{"formula": "B₂PSb", "sg": "R3m", "xc": "PBE+D3", "mean atomic volume [Å^3/atom]": 15}
{"formula": "CsCl-type CsI", "sg": "Pm-3m", "xc": "r2SCAN+D3(BJ)", "mean atomic volume [Å^3/atom]": 48, "experiment": "volume = 47.62 Å³/atom (diffraction)"}
{"formula": "TiSiC₂", "sg": "P3m1", "xc": "DFT-PBE", "mean atomic volume [Å^3/atom]": 12}
{"formula": "zinc-blende CuCl", "sg": "F-43m", "xc": "GFN1-xTB (tight binding)", "mean atomic volume [Å^3/atom]": 21, "experiment": "volume = 19.90 Å³/atom (diffraction)"}
{"formula": "nickeline (NiAs)", "sg": "P63/mmc", "case": "at 4 GPa", "xc": "DFT-PBEsol", "mean atomic volume [Å^3/atom]": 14, "experiment": "NiAs (P63/mmc) at ambient pressure: volume = 14.07 Å³/atom (diffraction)"}
{"formula": "half-Heusler TiNiGe", "sg": "F-43m", "case": "at 6 GPa", "xc": "DFT-r2SCAN", "mean atomic volume [Å^3/atom]": 14}
{"formula": "C54 TiSi₂", "sg": "Fddd", "case": "2 GPa", "xc": "MACE-MPA-0 (machine-learned potential)", "mean atomic volume [Å^3/atom]": 14, "experiment": "TiSi2 (Fddd) at ambient pressure: volume = 14.14 Å³/atom (diffraction)"}
{"formula": "vacancy-ordered double perovskite Cs₂SnBr₆", "xc": "DFT-r2SCAN", "mean atomic volume [Å^3/atom]": 37}
{"formula": "Nb", "sg": "Im3̄m", "case": "uniaxially strained by -1% along [110]", "xc": "GFN1-xTB (tight binding)", "mean atomic volume [Å^3/atom]": 19, "experiment": "unstrained Nb (Im-3m): volume = 17.98 Å³/atom (diffraction)"}
{"formula": "wurtzite GaN", "sg": "P63mc", "case": "at 6 GPa", "xc": "DFT-r2SCAN", "mean atomic volume [Å^3/atom]": 11, "experiment": "GaN (P63mc) at ambient pressure: volume = 11.52 Å³/atom (diffraction)"}
{"formula": "LaZn", "sg": "Pm3̄m", "case": "2 GPa", "xc": "DFT (LDA)", "mean atomic volume [Å^3/atom]": 23, "experiment": "LaZn (Pm-3m) at ambient pressure: volume = 26.37 Å³/atom (diffraction)"}
{"formula": "MgAu₂", "sg": "Fd3̄m", "xc": "DFT-PBEsol", "mean atomic volume [Å^3/atom]": 19}
{"formula": "zinc-blende GaP", "sg": "F4̄3m", "case": "-2.4% isotropic strain within the (001) plane", "xc": "SCAN", "mean atomic volume [Å^3/atom]": 20, "experiment": "unstrained GaP (F-43m): volume = 20.24 Å³/atom (diffraction)"}
{"formula": "wurtzite AlN", "case": "20 GPa", "xc": "PET-OMAD-S+D3(BJ) (machine-learned potential)", "mean atomic volume [Å^3/atom]": 9, "experiment": "AlN (P63mc) at ambient pressure: volume = 10.43 Å³/atom (diffraction)"}
{"formula": "TiAgGa₂", "sg": "P4/mmm", "xc": "PET-OMAD-S (machine-learned potential)", "mean atomic volume [Å^3/atom]": 16}
{"formula": "hcp Ag", "sg": "P63/mmc", "xc": "DFT-PBEsol", "mean atomic volume [Å^3/atom]": 17, "experiment": "volume = 17.81 Å³/atom (diffraction)"}
{"formula": "RuAgPt₂", "sg": "P3m1", "xc": "vdW-DF2", "mean atomic volume [Å^3/atom]": 17}
{"formula": "beta-cristobalite SiO₂", "sg": "I4̄2d", "case": "-1.5% isotropic strain within the (001) plane", "xc": "PET-OMAD-S (machine-learned potential)", "mean atomic volume [Å^3/atom]": 15, "experiment": "unstrained SiO2 (P3221): volume = 12.57 Å³/atom (diffraction)"}
{"formula": "hexagonal Na₃P", "sg": "P6₃/mmc", "case": "+1% isotropic strain within the (0001) plane", "xc": "DFT-PBEsol", "mean atomic volume [Å^3/atom]": 23, "experiment": "unstrained Na3P (P63/mmc): volume = 23.32 Å³/atom (165 K, diffraction)"}
{"formula": "chalcopyrite ZnSiAs₂", "sg": "I4̄2d", "xc": "DFT (LDA)", "mean atomic volume [Å^3/atom]": 21}
{"formula": "zinc-blende AlAs", "sg": "F4̄3m", "xc": "DFT-PBEsol", "mean atomic volume [Å^3/atom]": 23, "experiment": "volume = 22.67 Å³/atom (diffraction)"}
{"formula": "TiCrC₂", "sg": "R3̄m", "xc": "DFT-PBEsol", "mean atomic volume [Å^3/atom]": 9}
{"formula": "Lu₂HfB₆", "sg": "R3̄m", "xc": "PET-OMAD-S (machine-learned potential)", "mean atomic volume [Å^3/atom]": 10}
{"formula": "HfSiC₂", "sg": "P4̄m2", "xc": "vdW-DF-cx", "mean atomic volume [Å^3/atom]": 13}